| formula | symmetry | case | functional | remark | result | observed |
|---|---|---|---|---|---|---|
| beta-tridymite SiO2 | P63/mmc | +1% biaxial strain in the (0001) plane | PBEsol | - | computed minimum direct energy gap 5.398 eV | unstrained SiO2 (P42/mnm): optical gap = 8.75 eV (single crystal, 290 K, optical absorption threshold) |
| KFeAsO4 | P2_12_12_1 | - | PBE+U | - | formation energy -1.9 eV atom⁻¹ | - |
| WAlN2 | P3m1 | - | PW91 | - | electronic DOS in a window of about ±0.2 eV centered on the Fermi energy 0.674 states/eV per atom; mean Fermi velocity ⟨vF⟩ 2.392 10⁵ m/s | - |
| Hf3Zr2O4N | R3m | - | PBEsol | doubtful | c 40.27 Å | - |
| MgZn2Te3 | Imm2 | +3% biaxial strain in the (001) plane, other dimensions held | PBE | - | harmonic average of the effective mass of holes over crystal directions 0.236 m_0 | - |
| Ru3Zr2N5 | R-3m | - | PBEsol | doubtful: it includes the strain energy of another functional's geometry | formation energy -0.6 eV atom⁻¹ | - |
| Zr2RuPtNi2Si4 | C222 | - | optB88-vdW | - | computed VBM–CBM gap 0.0 eV | - |
| In2GaP2Bi | P3m1 | - | PET-MAD-S 1.6 (machine-learned potential) | - | lowest zone-centre optic mode frequency (negative when imaginary) 40.09 cm⁻¹ | - |
| PdIn2Sn2 | I4mm | - | optB88-vdW | - | electronic DOS in a window of about ±0.2 eV centered on the Fermi energy 0.482 states/eV per atom | - |
| rocksalt BaTe | Fm-3m | -2.4% uniaxial strain along [001] | PBE | - | mass per unit volume 5.031 g cm⁻³; average nearest-neighbor distance 3.459 Å; shortest Ba–X distance (X in the first shell) 3.459 Å; longest Ba bond length in the first coordination shell 3.555 Å; average transverse strain 0.296 % | unstrained BaTe (Fm-3m): density = 5.13 g/cm³ (298 K) |
| Ga2Al2N3P | Pm | - | HSE06@PBE | - | computed VBM–CBM gap 1.2 eV | - |
| WMoO2S2 | P-6m2 | - | LDA | - | electronic DOS in a window of about ±0.2 eV centered on the Fermi energy 0.120 states/eV per atom | - |